Calculated properties

Within LDA (VWN), Zr3HfCN3 [Amm2] is found to have a near-Fermi-level density of states (DOS, window half-width ≈ 0.2 eV) of 0.281 states/eV per atom. HfPdAgIn [F-43m] was studied in PET-OMAD-S (machine-learned potential) (remark: without LO-TO splitting), where its top zone-centre optical mode equals 148 cm^-1. Within RS-DDH, BiSI [C2/m] is found to have a calculated E_g^dir of 2.284 eV. In the lab, BiSI (Pnma) shows a smallest direct gap of 1.63 eV (room-temperature photoluminescence peak). Within rVV10, LiS8 [P-1] is found to have a near-Fermi-level density of states (DOS, window half-width ≈ 0.2 eV) of 0.266 states/eV per atom. Within DFT-HSE06, Ge7Sb [R3m] (remark: doubtful: the cell is unstable against strain in DFT) is found to have an incompressibility of 77 GPa. Within DFT-PBEsol, AgZnSO4F [C2/c] (remark: doubtful) is found to have a directional harmonic mean hole mass ⟨1/m_h*⟩⁻¹ of 6.103 m0. Sn2GeSi5 [Cmm2] was studied in GFN1-xTB (tight binding), where its incompressibility equals 71 GPa. HfTiNbSe6 [R3] was studied in HSE12s, where its near-Fermi-level density of states (DOS, window half-width ≈ 0.4 eV) equals 0.374 states/eV per atom. Within DFT-HSE06, FeSi2 [P4/mmm] (-0.8% equibiaxial strain in (001)) is found to have a near-Fermi-level density of states (DOS, window half-width ≈ 0.2 eV) of 0.302 states/eV per atom, an average v_F of 3.113 10⁵ m/s, an energy difference ΔE with respect to the unstrained lattice of 2.217 meV per atom and a mean in-plane normal stress in the tension-positive convention of -3.866 GPa. InGa3N4 [R3m] was studied in DFT (LDA), where its calculated E_g^dir equals 0.656 eV. As measured, In0.25Ga0.75N (alloy, wurtzite, P63mc) has a band gap of 2.71 eV (film, spectroscopic ellipsometry). Within DFT-PBEsol, CsRbH2S2 [Pm] is found to have an average electron effective mass of 0.38 m0. TiRh2Al3 [P4/mmm] was studied in DFT-HSE06, where its near-Fermi-level density of states (DOS, window half-width ≈ 0.2 eV) equals 0.291 states/eV per atom, its polycrystalline shear modulus in the Voigt-Reuss-Hill approximation equals 95.75 GPa, its E_Hill equals 241.6 GPa, its elastic stiffness c11 equals 312.1 GPa, its elastic stiffness c12 equals 85.57 GPa and its elastic stiffness c13 equals 131.3 GPa. Within HSE12s, ScZr4Sn [Cmmm] is found to have a near-Fermi-level density of states (DOS, window half-width ≈ 0.2 eV) of 0.851 states/eV per atom. VGaF6 [R-3] was studied in HSE12s, where its maximum local spin moment equals 1.677 μ_B. Sc4Zr [I4/m] was studied in HISS, where its frequency of the lowest Γ-point optical mode (negative values denote imaginary frequencies) equals 77.80 cm^-1. Within optPBE-vdW, Ti3CuAl2 [P4/mmm] is found to have a calculated band-gap energy of 0.00 eV.